UAu2Sn (R-3m, rhombohedral) was studied in HSE06, where its density of states N(E) averaged over approximately EF ± 0.4 eV equals 0.309 states/eV per atom and its largest local spin magnetic moment μ_spin equals 2.547 μB.
Within r2SCAN, Ti6CoS2 (P-62m) (+5.4% shear strain between [0001] and [1-100]) is found to have an average distance from each atom to its closest neighbor of 2.456 Å, a minimum distance from Co to its nearest neighbors of 2.319 Å and a longest Co–neighbour distance in the first coordination sphere of 2.428 Å.
Within PET-OMAD-S+D3(BJ) (machine-learned potential), CaGa4O7 (C2/c) (+0.5% uniaxial strain along [010]) is found to have a V/N of 13.3 Å3/atom. As measured, unstrained CaGa4O7 (C2/c) has a volume of 13.36 Å³/atom (diffraction).
VCo2Pb (Fm-3m, cubic) was studied in HSE12s (remark: doubtful), where its V/N equals 17.4 Å3/atom.
Ta4VFe (C2/m) was studied in HSE06 (remark: doubtful), where its ΔHf equals -0.02 eV atom⁻¹.
Within r2SCAN, Cu3VSe4 (I-42m) is found to have a calculated bandgap of 0.00 eV.
Ir3Al (I4/mcm) (+2% biaxial strain in the (001) plane) was studied in r2SCAN, where its V/N equals 14.3 Å3/atom.
Within PBEsol, VSn (P6/mmm) (+2% biaxial strain in the (10-10) plane) is found to have a V/N of 19.8 Å3/atom.
La4Ti3O12 (R-3) (-1% biaxial strain in the (11-20) plane) was studied in r2SCAN, where its average electron effective mass equals 1.60 mₑ.
Within LDA, LaMnGe (P4/nmm, tetragonal) (-1% uniaxial deformation along [001]) is found to have a V/N of 19.6 Å3/atom.
Within HSE06, H4MnO2Cl2 (C2/m) (+1.5% uniaxial strain along [001]) (remark: not the ground state) is found to have a largest local spin magnetic moment μ_spin of 4.594 μB.
IrFeZn6 (Pmm2, orthorhombic) was studied in HSE06 (remark: not the ground state), where its calculated bandgap equals 0.00 eV.
Within HSE06, MoSn3S8 (P3m1, trigonal) is found to have a density of states N(E) averaged over approximately EF ± 0.4 eV of 0.110 states/eV per atom.
ZrCo2P2 (I4/mmm) was studied in optPBE-vdW, where its ΔHf equals -0.87 eV atom⁻¹.
Within PBEsol, MgAl2PbO6 (R3, rhombohedral) is found to have an average electron effective mass of 0.32 mₑ.
Within r2SCAN, TaMnNi5Rh (Pmmm, orthorhombic) (+1.6% strain along [010], no Poisson relaxation) is found to have a total magnetic moment per atom of 0.69 μB per atom.
Within optPBE-vdW, Pt2ZrTeSe5 (Cm, monoclinic) is found to have a V/N of 25.6 Å3/atom.
Within TPSS, Ni2AuZn (I4/mmm) is found to have an average vF of 3.022 10⁵ m/s.
Pb5S2Se2Te (C2/m, monoclinic) (-2.25% uniaxial deformation along [010]) was studied in r2SCAN, where its V/N equals 28.9 Å3/atom.
C12H4N2Te2 (P-1, triclinic) was studied in r2SCAN (remark: doubtful: it includes the strain energy of another functional's geometry), where its ΔHf equals 0.31 eV atom⁻¹.
MoWCo4Ni2 (Cmmm, orthorhombic) was studied in LDA, where its calculated bandgap equals 0.00 eV.
Within r2SCAN, V3WC4 (P4/mmm, tetragonal) is found to have a ΔHf of -0.40 eV atom⁻¹.
YMn2PbSi (I4mm) (on the lattice of YMn2GeSi) was studied in PBEsol, where its average distance from each atom to its closest neighbor equals 2.433 Å and its average nearest-neighbor distance at the 5-coordinate Pb site equals 2.508 Å.
Cr3Ge (Fm-3m) (-1% biaxial strain in the (111) plane) was studied in TASK, where its density of states N(E) averaged over approximately EF ± 0.2 eV equals 0.683 states/eV per atom, its average vF equals 2.964 10⁵ m/s, its spin polarization P close to the Fermi level equals -21.92 % and its largest local spin magnetic moment μ_spin equals 3.187 μB.
Within HISS, Al2TaC2 (Immm, orthorhombic) is found to have a bulk modulus K of 208 GPa.
Within HSE06, RbTlSc2S4 (P-6m2, hexagonal) is found to have a unit-cell edge length a of 3.820 Å, a lattice parameter c of 15.05 Å, a mass density of 4.433 g/cc and an average distance from each atom to its closest neighbor of 2.767 Å.
Within PBEsol+U, Pb2NiF6 (P-3m1, trigonal) is found to have a Debye temperature from elastic constants of 282.7 K.
Within r²SCAN+D3(BJ), Bi6S2Te7 (C2/m, monoclinic) is found to have an average first-shell bond length around the Bi site of 3.073 Å.
Gd3AlO (P-4m2) (at 1.5 GPa) was studied in r²SCAN+SOC, where its total magnetic moment per atom equals 0.00 μB per atom.
Within SCAN, CaTlInPbBr6 (R3, rhombohedral) (remark: doubtful: it includes the strain energy of another functional's geometry) is found to have a ΔHf of -1.41 eV atom⁻¹.
Ba3GeAlSn2 (Imm2) was studied in PBEsol, where its density of states N(E) averaged over approximately EF ± 0.2 eV equals 0.507 states/eV per atom.
AgCu (P4/mmm, tetragonal) (-0.75% uniaxial deformation along [110]) was studied in PBEsol, where its V/N equals 14.0 Å3/atom.